crystal & space group & system & measured & functional & remark & calculated band gap Eg [eV] \\
\hline
As2 In7 P2 Sb3 & R3m & ε_[0001] = +1.2%, uniaxial & - & WC & - & 0.00 \\
Bi1 K2 Sc1 Te4 & P2/m & - & - & AM05 & - & 1.53 \\
Ge3 Sn1 & P3m1 & ε_[11-20] = -3%, uniaxial & - & HSEsol & - & 0.00 \\
Bi4Se4ICl3 & Cm & - & - & HSE06+D3(BJ) & - & 1.79 \\
Mg4 Se5 Zn1 & I4/m & - & - & r2SCAN & - & 1.54 \\
Ga1 La2 Te1 & R-3m & - & - & HISS & - & 0.00 \\
As1 Na1 Se2 & R-3m & - & As1 Na1 Se2 (gamma, monoclinic Pc): band gap 1.87 eV (powder, 300 K, diffuse reflectance) & HSE06 & - & 1.29 \\
Mg2ZnSe2Te & I-4m2 & on the lattice of Cd2ZnSe2Te & - & HSEsol & - & 2.19 \\
As3 Ga2 In1 & I-4m2 & - & - & HISS & - & 1.17 \\
Ga1 Ni1 O3 & P63/mmc & (11-20)-plane biaxial strain: -1% & - & HSEsol & doubtful & 1.11 \\
Al1 B4 Hf1 & P6/mmm & 1/1 SL & - & MN12-L & - & 0.00 \\
O4 Sn1 Sr2 & Cmce & (100)-plane biaxial strain: -2% & unstrained O4 Sn1 Sr2 (Cmce): optical gap 4.6 eV (roughly, at an unstated temperature, by optical absorption) & DD-RSH-CAM & - & 6.52 \\